With HSE06, we obtain for In3B2As5 (space group I-4m2) (remark: doubtful) a calculated minimum direct band gap of 0.399 eV. With HSE06, we obtain for ordered In0.5Al0.5Sb (space group R3m) (under biaxial strain of -0.75% in the (0001) plane) a calculated minimum direct band gap of 1.104 eV. Calculations on SrPtO3 (space group Imma) with HISS yield a calculated minimum direct band gap of 2.176 eV and a mh* (harmonic average over directions) of 1.425 m_e. Calculations on GeSi2 (space group P-3m1) (under biaxial strain of +3% in the (0001) plane) with evGW0@r2SCAN yield a calculated minimum direct band gap of 1.221 eV. Calculations on GeSi5 (space group Imm2) with GLLB-SC yield a calculated minimum direct band gap of 1.463 eV. Calculations on BaIn2P2 (space group R-3m) with mTASK yield a calculated minimum direct band gap of 1.159 eV. Calculations on Ag2SiSe3 (space group Imm2) with HSE12+SOC yield a calculated minimum direct band gap of 0.944 eV. With HSE12, we obtain for Ba2LaBiO6 (space group C2/m) (-3% [010] uniaxial strain) a calculated minimum direct band gap of 4.531 eV, an energy difference ΔE with respect to the unstrained lattice of 6.802 meV per atom and a σ (uniaxial, tension positive) of -4.344 GPa. In experiments on unstrained Ba2LaBiO6 (C2/m), the band gap is 1.6 eV (optical absorption). Calculations on ScSbO4 (space group Cmmm) (uniaxial ε_[010] = +1.6%, ε⊥ = 0) with RS-DDH yield a calculated minimum direct band gap of 3.848 eV. Calculations on Rb4CdP2 (space group R-3m) with r2SCAN yield a calculated minimum direct band gap of 1.119 eV. With rVV10, we obtain for ordered In0.4Al0.6P0.2As0.8 (space group I-4m2) (sheared by +3.6% between the [001] and [100] axes) a calculated minimum direct band gap of 0.805 eV. Calculations on RbLi2SbBr6 (space group R-3) with optB88-vdW yield a calculated minimum direct band gap of 3.056 eV. With RS-DDH, we obtain for MgZnS2 (space group R-3m) a calculated minimum direct band gap of 3.801 eV. With HSE06+D3, we obtain for GaSF (space group R3m) (at 6 GPa) a calculated minimum direct band gap of 4.904 eV. Calculations on scandium(III) selenide (Sc2Se3) (space group P21/m) with LDA yield a calculated minimum direct band gap of 0.721 eV. In the lab, Sc2Se3 (Fddd) shows a band gap of 2.13 eV. With ωB97X, we obtain for Sn2O3 (space group R-3) (+2.4% biaxial strain in the (0001) plane, other dimensions held) a calculated minimum direct band gap of 7.685 eV. With rVV10, we obtain for ordered In0.5Al0.25Ga0.25P0.75As0.25 (space group Cm) (under biaxial strain of -0.5% in the (010) plane) a calculated minimum direct band gap of 0.898 eV. With HISS+SOC, we obtain for ZrGe2O6 (space group P-31m) (sheared by +2.25% between the [11-20] and [0001] axes) a calculated minimum direct band gap of 6.387 eV. Calculations on K2AgIrCl6 (space group P-3m1) (+0.5% uniaxial strain along [1-100]) with Hartree-Fock yield a calculated minimum direct band gap of 11.70 eV. With HISS, we obtain for Ga4AlP5 (space group I-4) a calculated minimum direct band gap of 3.210 eV, a mh* (harmonic average over directions) of 0.259 m_e, a shear modulus (VRH average) of 61.21 GPa, a polycrystalline Young's modulus (Hill) of 151.6 GPa, an elastic stiffness constant C11 of 166.3 GPa and an elastic stiffness constant C12 of 55.38 GPa. With r2SCAN+rVV10, we obtain for InSbTe3 (space group P21/m) (remark: doubtful) a calculated minimum direct band gap of 0.767 eV. With rev-vdW-DF2, we obtain for BaZnBO3F (space group P-6) (under biaxial strain of +2% in the (11-20) plane) a calculated minimum direct band gap of 4.010 eV. With HSE06, we obtain for MgSrZnN2 (space group I4mm) a calculated minimum direct band gap of 1.054 eV. Calculations on In2Ga2AlAs5 (space group Imm2) with evGW0@r2SCAN yield a calculated minimum direct band gap of 1.307 eV.